Nb3Br8 [R-3m] by r2SCAN+rVV10 → volume 26 Å³ per atom [expt.: volume = 25.64 Å³/atom (diffraction)]
Fe3Al [Fm-3m] by PBE0 → lattice constant a 5.908 Å [expt.: a = 5.791 Å]